Simulation summary

tetragonal Pd2Ti (I4/mmm), Pd-site Li, site fraction 1/18 by HSE06 → density of states within about 0.4 eV of the Fermi level 0.421 states/eV per atom
Ba8Pt3Pd2 (C2/m), (110) surface, 22.9 Å film by HSE06 (remark: doubtful: the differences between the cells may be largely numerical noise or rounding) → work function 2.22 eV
NbSe2 (P-6m2), Pb substituting for Nb (site 3 of 3), 1 in 12 by PBEsol → density of states within about 0.4 eV of the Fermi level 0.718 states/eV per atom
Na3GaI4 (I4/mmm), (100) surface, 16.0 Å film by r2SCAN+SOC (remark: doubtful: it includes the strain energy of another functional's geometry) → surface energy 0.12 J/m2
CuCr5Se8 (I-4m2) by HSE06 → density of states within about 0.4 eV of the Fermi level 0.157 states/eV per atom, spin polarisation near the Fermi level 80.18 %, largest spin moment on one atom 3.451 μB
Ba2LaAu (P4mm) by PBEsol → formation energy -0.31 eV/atom
tetragonal CIrPdY2 (P4/mmm), Y-site Lu, site fraction 1/12 by SCAN (remark: doubtful: it includes the strain energy of another functional's geometry) → substitution energy 0.12 eV
PrMn2Ge2 (I4/mmm), (100) surface, 3.9 Å film by r2SCAN (remark: doubtful) → work function 3.91 eV
trigonal Ag7Au2 (P-31m) by r2SCAN → lattice constant a 5.024 Å, lattice constant c 7.131 Å
tetragonal Hf2N4NbZr (P4/mmm), neutral N vacancy (next to 2 Hf, 2 Nb and 2 Zr), 32 atoms/cell by r2SCAN → density of states within about 0.4 eV of the Fermi level 0.339 states/eV per atom
tetragonal PdTa (P4/nmm), Pd-site Au, site fraction 1/16 by HSE06 → density of states within about 0.4 eV of the Fermi level 0.420 states/eV per atom
SrMg2PtIn (I4mm), neutral Sr vacancy, 25-atom cell, from the pure elements by PBEsol → formation energy 2.21 eV
monoclinic Li2NbO3 (010) surface (C2/m), film 8.8 angstroms in thickness by HSE12+SOC → theoretical smallest direct gap 3.124 eV
monoclinic NbTe4Zr (C2/m) by rev-vdW-DF2 → density of states within about 0.4 eV of the Fermi level 0.572 states/eV per atom
monoclinic Cu2In4Sr3 (110) surface (C2/m), film 17.2 angstroms in thickness by PBEsol (remark: doubtful: the cells may differ in a second way, such as a distortion that only some of them made, so their differences needn't come from the stated change) → density of states within about 0.2 eV of the Fermi level 0.654 states/eV per atom
ZrSi2C3 (Pmm2), neutral C vacancy (site 3 of 4), 48-atom cell, from the pure elements by AM05 (remark: doubtful: it includes the strain energy of another functional's geometry) → formation energy -0.26 eV
inverse Heusler CoGaMn2 by PBEsol+SOC (remark: doubtful) → magnetic moment 0.51 μB/atom [observed: saturation moment per atom 0.5125 μB (polycrystal, 5 K, SQUID VSM magnetisation)]
tetragonal AgLa2Sc (P4mm) by PBEsol → bulk modulus 37 GPa
Pd3Se4 (C2/m) by PBEsol → density of states within about 0.4 eV of the Fermi level 0.487 states/eV per atom, shear modulus (Hill average) 26.10 GPa, Young's modulus (Hill average) 71.68 GPa, Poisson's ratio (Hill average) 0.373, longitudinal speed of sound in a polycrystal 4.025 km/s, transverse speed of sound in a polycrystal 1.810 km/s
tetragonal Al3C4Y5 (P4/mbm), C-site Si (next to 1 Al), site fraction 1/16 by r2SCAN → density of states within about 0.4 eV of the Fermi level 0.285 states/eV per atom
tetragonal AuTa8 (I4/mmm) by r2SCAN → density of states within about 0.2 eV of the Fermi level 0.707 states/eV per atom
cubic Ba3Nb4O12 (Im-3m), Ba-site Ca, site fraction 1/6 by r2SCAN (remark: doubtful) → density of states within about 0.4 eV of the Fermi level 0.178 states/eV per atom
orthorhombic BaO3Si (P2_12_12_1), Si-site vanadium, site fraction 1/8 by DD-r2SCANH → theoretical widest gap near the Fermi level 6.203 eV, theoretical gap between filled and empty levels 6.203 eV, net spin moment of the cell 1 μB, largest spin moment on one atom 0.803 μB
orthorhombic Hg2S3Zn (010) surface (Cmc2_1), film 7.0 angstroms in thickness by HSE06 → electron affinity 4.20 eV
tetragonal Ir8Nb (I4/mmm) by MACE-MPA-0 (machine-learned potential) → formation energy -0.20 eV/atom
AgGaSTe (Cc), (010) surface, 12.7 Å film by PBEsol → surface energy 0.32 J/m2
tetragonal F8Li2LuY (I-4) by PBEsol → density 5.106 g/cm³, mean distance to the nearest neighbour 1.946 Å, lattice constant a 5.140 Å, lattice constant c 10.58 Å, mean distance from Y to its 8 nearest neighbours 2.260 Å, mean distance from Lu to its 8 nearest neighbours 2.234 Å
VSe2, I substituting for Se in a sheet, 1 in 24 by EV93 (remark: doubtful) → work function 4.59 eV
Pt2Ni3Sn4 (P3m1), neutral Ni vacancy (next to 2 Pt and 6 Sn), 36-atom cell by PBEsol → density of states within about 0.4 eV of the Fermi level 0.455 states/eV per atom
orthorhombic CuGe4La2Pt (010) surface (Amm2), film 10.9 angstroms in thickness by N12 (remark: doubtful: it includes the strain energy of another functional's geometry) → surface energy 1.19 J/m2
tetragonal Mo4NbW5 (110) surface (P4/mmm), film 4.5 angstroms in thickness by HSE06 → work function 4.64 eV
trigonal BiCs2F6 (P-3m1) by r2SCAN → lattice constant a 6.503 Å, lattice constant c 5.020 Å, density 5.317 g/cm³, mean distance to the nearest neighbour 2.350 Å, shortest distance between two atoms 2.139 Å